We ran optB86b-vdW on Bi₂GeTe₄ (R-3m, No. 166) and found that its cell volume per atom is 32.4 Å3/atom. Experiment gives it a volume of 29.61 Å³/atom (diffraction). We ran r2SCAN meta-GGA on HfZrTc (I4mm, No. 107) (remark: the magnetic order is undecided) and found that its net magnetic moment μ is 0.00 Bohr magnetons per atom. When SrZn₂As₂ (P-3m1, No. 164) is calculated with r2SCAN+rVV10, the average electron effective mass is 0.17 m₀. When Sr₂CdCl₄F₂ (P-4m2, No. 115) is calculated with HSE06 hybrid DFT, the calculated lowest direct bandgap is 4.80 eV. We ran r2SCAN meta-GGA on LiTc₃Pd₂ (P-6m2, No. 187) and found that its calculated band-gap energy is 0.00 eV. We ran HSE06 hybrid DFT on HgVO3 (P-1) and found that its calculated band-gap energy is 2.74 eV. When BaGeO₃ (P-1, No. 2) is calculated with HSE06 hybrid DFT, the calculated lowest direct bandgap is 5.20 eV. When YPdPt2 (P4/mmm) is calculated with phonons alone in r2SCAN, at 300 K, the r2SCAN electron mean free path at 300 K is 13.0 nm.